According to GGA-PBEsol, SrCaTiMnO6 in Pmmm, no. 47 (+1.5% biaxial strain in the (001) plane) has a volume of 11.2 Å³/atom.

When HBr (Cmc21) is measured, the volume is 23.36 Å³/atom (diffraction). According to r2SCAN+D3(BJ), HBr phase III in Cmc21 (remark: doubtful) has a volume of 22.0 Å³/atom.

At the GGA-PBEsol level, TiNb7N8 in Cmmm, no. 65 shows a volume of 10.4 Å³/atom.

According to GGA-PBEsol, GaAl4P5 in R3m has a volume of 20.4 Å³/atom.